First-principles data

crystal  space group  system  lab value  theory  remark  result
Al₆PAs₂Sb₃  P3m1, trigonal  -  -  DFT-r2SCAN  -  enthalpy of formation -0.4 eV atom⁻¹
BaMg2AuAg  Fmm2  -  -  r2SCAN+SOC  -  V/N 26 Å³ per atom
zincblende gallium(III) antimonide  -  -3% equibiaxial strain in (110)  -  DFT-r2SCAN  -  V/N 28 Å³ per atom
NbNi₂Zn₃  P4/mmm, tetragonal  -  -  HSE12s  -  V/N 13 Å³ per atom
La3YO8  Cm  -  -  DFT-PBEsol  -  effective mass of electrons 1.32 m0
Pb₂SnS₃  Immm, orthorhombic  -  -  PET-MAD-S 1.6 (machine-learned potential)  -  V/N 26 Å³ per atom
BeTe  F-43m  +1% biaxial strain in the (111) plane  unstrained BeTe (zinc blende, F-43m): band gap = 2.8 eV (300 K, indirect, optical reflection)  DD-PBE0  -  calculated band gap 2.7 eV
CsSiTe₃  P1̄, triclinic  -  -  HISS+SOC  doubtful  harmonic average of the effective mass of holes over crystal directions 1.056 m0
AgInSnSe₄  I4̄, tetragonal  -  AgInSnSe4 (alloy, I-42d): thermal conductivity = 0.47 W/(m K) (295 K)  PET-OMat-S (machine-learned potential)  -  average lattice thermal conductivity at 300 K 2.000 W/m-K; phonon thermal conductivity κph in the plane normal to c at 300 K 1.949 W/m-K; lattice thermal conductivity κL along c at 300 K 2.100 W/m-K; mean κ_lat of the monoisotopic crystal at T = 300 K 2.012 W/m-K
MnFe₂  Cmcm, orthorhombic  -  -  PET-OMat-S (machine-learned potential)  without LO-TO splitting  highest phonon wavenumber at q = 0 (without LO–TO splitting) 292 1/cm
Fe₆ZnGe  P4/mmm, tetragonal  +1.6% equibiaxial strain in (001)  -  OFR2  -  total magnetic moment per atom 1.8 μ_B/atom
Al₅PAsSb₃  Imm2, orthorhombic  -  -  DFT-r2SCAN  -  unit cell dimension a 4.202 Å; unit-cell edge length b 4.203 Å; unit-cell edge length c 29.58 Å; D_calc 3.853 g/cm3; average nearest-neighbor distance 2.553 Å
Pd₆FeCoAg₄  I4/mmm, tetragonal  -  -  DFT-r2SCAN  not the ground state  total magnetic moment per atom 0.5 μ_B/atom
BaMgLa₂O₅  Immm, orthorhombic  -  -  DFT-PBEsol  -  K0 116 GPa
Nb₂PtAu  I4/mmm, tetragonal  -  -  DFT-PBEsol  without LO-TO splitting  highest phonon wavenumber at q = 0 (without LO–TO splitting) 227 1/cm
V₅RuSi₂  P4̄m2, tetragonal  -  -  BEEF-vdW  -  enthalpy of formation -0.6 eV atom⁻¹
Sn₄PbSeTe₄  Cm, monoclinic  -  -  optB88-vdW  doubtful: the gap is so narrow that the bands may be inverted  effective mass of electrons 0.13 m0
NiCuAg₃  Cm, monoclinic  at 16 GPa  -  DFT-r2SCAN  -  V/N 13 Å³ per atom
Y₃GaSe₂  Immm, orthorhombic  +2% equibiaxial strain in (001)  -  DFT-r2SCAN  without LO-TO splitting  highest phonon wavenumber at q = 0 (without LO–TO splitting) 203 1/cm
AlSiCN  P3m1, trigonal  -1.6% strain applied along the [112̄0] axis  -  DFT-PBEsol  -  E(ε) − E(0) 3.467 meV per atom; uniaxial stress σ (positive in tension) -6.625 GPa
gamma-SrRh₂As₂  -  -  -  HSE12s  -  electronic DOS in a window of about ±0.2 eV centered on the Fermi energy 0.352 states/eV per atom
CrTiSi₃C₅  P3m1, trigonal  -  -  DFT-PBEsol  -  softest optical mode frequency at q = 0 (negative if unstable) 80.61 1/cm
Ni₆SiAs  P4/mmm, tetragonal  -  -  DFT-HSE06  -  elastic stiffness constant C44 99.54 GPa; νH 0.316; polycrystalline longitudinal elastic wave velocity vl 6.241 km s⁻¹; transverse sound velocity vt of the polycrystalline aggregate 3.235 km s⁻¹; Debye temperature from elastic wave velocities 489.0 K
V4N3  I4/mmm  -  -  DFT-r2SCAN  -  softest optical mode frequency at q = 0 (negative if unstable) 37.21 1/cm